Computed values

compound & space group & theory & remark & bulk modulus [GPa] & measured \\
\hline
ordered Sn₀.₅Si₀.₅O₂ & P2₁ & MACE-MPA-0 (machine-learned potential) & - & 32 & - \\
Zr₃CN & R3c & PET-OMat-S (machine-learned potential) & - & 176 & - \\
TiW₆ & C2/m & SevenNet-l3i5 (machine-learned potential) & - & 270 & - \\
TiPdSi2 & P21/m & PET-OMAD-S (machine-learned potential) & doubtful: it relaxed to a cell whose proportions differ from the given one's by over 8% & 144 & - \\
Li₂Ag₂Cl₃Br & R3m & DFT (PBEsol) & - & 41 & - \\
cubic perovskite BTO & - & PET-OMAD-S (machine-learned potential) & - & 171 & bulk modulus = 200 GPa (cubic perovskite) \\
SrCaTi₂O₆ & Fm3̄m & DFT-LDA & - & 203 & - \\
GaAlNP & P3m1 & PET-MAD-S 1.6 (machine-learned potential) & - & 110 & - \\
Co₂Sb & P4/nmm & DFT (PBEsol) & - & 137 & - \\
Bi₂SeSI₂ & Pmc2₁ & PET-MAD-S 1.6 (machine-learned potential) & - & 13 & - \\
WMoS₂Te₂ & Cm & PET-OMAD-S+D3(BJ) (machine-learned potential) & - & 89 & - \\
In₄Ga₂Se₃S₃ & Cm & PET-OMat-S+D3(BJ) (machine-learned potential) & - & 27 & - \\
NaCuCl2 & P3m1 & PET-OMat-S+D3(BJ) (machine-learned potential) & - & 34 & - \\
beta-cobalt & - & DFT (PBEsol) & doubtful & 244 & bulk modulus = 182 GPa (300 K) \\
Hg₄Zn₂SeS₂Te₃ & Pm & Stillinger-Weber (force field) & - & 57 & - \\
Ti₂WGe₆ & C222 & DFT (PBEsol) & - & 151 & - \\
CdO & Fm-3m & r2SCAN meta-GGA & - & 149 & bulk modulus = 148 GPa (halite, static compression) \\
Cd2AsPSe6 & R3 & r2SCAN+D3(BJ) & - & 28 & - \\
Ta₃WMo₂ & Amm2 & DFT (PBEsol) & - & 248 & - \\
ordered Al₀.₇₅In₀.₂₅As & P4̄3m & PET-OMAD-S (machine-learned potential) & - & 63 & - \\
Y2CdZrO6 & P21/c & DFT (PBE) & - & 99 & - \\
Al & Fm-3m & revPBE+D3(BJ) & - & 93 & bulk modulus = 75 GPa (293 K) \\
ordered GaTe₀.₇₅S₀.₂₅ & P3m1 & PET-OMat-S+D3(BJ) (machine-learned potential) & - & 25 & - \\
TaNbBr5Cl3 & P1 & PET-OMat-S+D3(BJ) (machine-learned potential) & - & 15 & - \\